{"formula": "Li2CaTeI2", "sg": "R3m", "xc": "r²SCAN+rVV10", "cell volume per atom [Å3/atom]": 32}
{"formula": "CaFe2P2", "sg": "I4/mmm", "case": "spin-unpolarized", "xc": "DFT-r2SCAN", "cell volume per atom [Å3/atom]": 14, "observed": "CaFe2P2 (I4/mmm): volume 14.84 Å³/atom (diffraction)"}